Calculated properties

Calculations on Ti8Si7Ge in No. 10 with DFT-PBE yield a minimum first-shell coordination distance d_min of Si of 2.615 angstrom and a longest Si–neighbour distance in the first coordination sphere of 2.918 angstrom.
Calculations on Hg4S3Se in P3m1 with Stillinger-Weber (force field) yield a volume of 25.8 Å^3/atom.
With EAM (force field), we obtain for FeNi in No. 166 (+1% strain along [0001], no Poisson relaxation) a ΔE vs. the undeformed cell of 0.999 meV atom⁻¹ and a σ_uniaxial (tensile > 0) of 2.799 GPa.
With GW (G₀W₀@PBE), we obtain for YLaO3 in No. 156 (uniaxial strain ∥ [1-100]: +1.2%) a theoretical Eg of 5.63 eV.
With PET-OMAD-S (machine-learned potential), we obtain for Mo6GaAs in Pm-3 a GH of 123.8 GPa, a Young's modulus (Voigt–Reuss–Hill average) of 316.3 GPa, a second-order elastic constant C11 of 454.5 GPa, a second-order elastic constant C12 of 127.0 GPa and a second-order elastic constant C44 of 102.6 GPa.
With MS2, we obtain for InNO4 in No. 152 a theoretical Eg of 2.21 eV.
Calculations on 413 MAX phase AlTi4N3 (biaxially strained by +1% in the (0001) plane) with PET-OMAD-S+D3(BJ) (machine-learned potential) yield a volume of 10.8 Å^3/atom. When unstrained AlTi4N3 (P63/mmc) is measured, the volume is 11.33 Å³/atom (diffraction).
Calculations on Be2HgS3 in No. 186 with RPBE yield a hole effective mass (harmonic mean over directions) of 0.559 m_0.
With HSEsol, we obtain for a 2D sheet of GeSn2S3Se3 a theoretical minimum direct band gap of 1.870 eV.
With DFT (LDA), we obtain for Mo2S3Se in P3m1 (+2.4% uniaxial strain along [11-20]) a theoretical minimum direct band gap of 1.221 eV.
With DFT-PBE, we obtain for ZrC in Fm-3m (on the lattice of TaC) a theoretical Eg of 0.00 eV.
Calculations on CrTiNb2N4 in No. 10 with HSEsol yield a theoretical Eg of 0.00 eV.
With rigid-ion Morse (force field), we obtain for ilmenite-type ZnGeO3 a volume of 9.7 Å^3/atom.
Calculations on B2 AlRh in No. 221 with DFT-PBEsol yield a volumetric mass density of 8.207 g cm⁻³, a mean nearest-neighbour distance of 2.575 angstrom, an a of 2.973 angstrom and an average Al-site bond length (8 nearest neighbors) of 2.575 angstrom. When it is measured, the density is 8.1 g/cm³ (X-ray) and a = 2.986 Å (CsCl type).
Calculations on α-Sn with CHGNet 0.3.0 (machine-learned potential) yield a second-order elastic constant C11 of 38.17 GPa, a second-order elastic constant C12 of 44.78 GPa and a second-order elastic constant C44 of -9.73 GPa. In experiments on Sn (Fd-3m), the C11 is 69.1 GPa (α (diamond cubic)), the C12 is 29 GPa (diamond) and the C44 is 36.2 GPa (gray tin).
With SevenNet-l3i5 (machine-learned potential), we obtain for FeMnSr2O6 in No. 123 a second-order elastic constant C44 of 76.84 GPa.